How well do first-principles methods describe LiAlSiO4 (Pna21)?

Volume: calculated: hybrid DFT (HSE06) 11.65 Å³/atom | lab: 11.54 Å³/atom (diffraction)